At the GGA-PBEsol level, the barium tungsten oxide Ba2WO5 in Pnma (+1.5% shear strain between [001] and [100]) shows a hole conductivity effective mass (directional harmonic mean) of 4.609 m_0, an E_strain of 0.536 meV atom⁻¹ and a shear stress of 0.749 GPa.
At the rev-vdW-DF2 level, Sb4SSe3Te2 in R3m (-1% biaxial strain in the (0001) plane) (remark: doubtful: the gap is so narrow that the bands may be inverted) shows a hole conductivity effective mass (directional harmonic mean) of 0.516 m_0.
At the r²SCAN level, the silver zinc scandium sulfide Ag2ZnSc2S5 in Cm (remark: doubtful) shows a hole conductivity effective mass (directional harmonic mean) of 1.114 m_0.
According to r2SCAN+rVV10, C20H18 in C2 (+3.6% biaxial strain in the (001) plane, other dimensions held) has a hole conductivity effective mass (directional harmonic mean) of 3.427 m_0, an E_strain of 1.305 meV atom⁻¹ and an average in-plane stress (σxx + σyy)/2 (tensile > 0) of 0.594 GPa.
According to SCAN+rVV10, the lead cadmium telluride PbCd3Te4 in R3m has a hole conductivity effective mass (directional harmonic mean) of 0.576 m_0.
At the WC level, the cadmium mercury zinc telluride Cd2HgZnTe4 in Cm (+3% shear strain between [001] and [010]) shows a hole conductivity effective mass (directional harmonic mean) of 0.093 m_0.
At the HSE level, the magnesium tin oxide Mg6SnO8 in Fm-3m (remark: doubtful) shows a hole conductivity effective mass (directional harmonic mean) of 1.567 m_0.
According to GLLB-SC, 4H-GaSe (+3% shear strain between [1-100] and [11-20]) has a hole conductivity effective mass (directional harmonic mean) of 0.323 m_0. In the lab, GaSe (P63mc) shows a hole mass of 1.17 m_e (film, 3 layers, in the basal plane, room-temperature ARPES).
At the GGA-PBEsol level, alpha-AgGaO2 in R-3m (remark: doubtful) shows a hole conductivity effective mass (directional harmonic mean) of 0.650 m_0.
At the HLE16 level, Ba2Pd2SeS3 in C2 (remark: doubtful) shows a hole conductivity effective mass (directional harmonic mean) of 2.112 m_0.
According to GFN1-xTB (tight binding), WMoSSe3 in P21/m (at 0.5 GPa) (remark: doubtful: it relaxed to a cell whose proportions differ from the given one's by over 8%) has a hole conductivity effective mass (directional harmonic mean) of 0.875 m_0.
According to GGA-PBEsol, Ca2Ti2S3O3 in Fmm2 (remark: doubtful) has a hole conductivity effective mass (directional harmonic mean) of 0.417 m_0.
At the DFT-LDA level, C2Cl4N3P in Cmcm (-3% uniaxial strain along [001]) (remark: doubtful) shows a hole conductivity effective mass (directional harmonic mean) of 2.299 m_0.
According to DFT-LDA, TlSbF6 in R-3 has a hole conductivity effective mass (directional harmonic mean) of 4.059 m_0, a G_Hill of 14.20 GPa, a VRH Young's modulus of 37.64 GPa, a total energy with respect to the R-3m structure of -17.13 meV atom⁻¹ and a polycrystalline Poisson's ratio ν (Hill average) of 0.325.
According to AM05, InAlPAs in Pmm2 has a hole conductivity effective mass (directional harmonic mean) of 0.188 m_0.
According to AM05, Pb3ZrTiSnO9 in Cm has a hole conductivity effective mass (directional harmonic mean) of 0.718 m_0.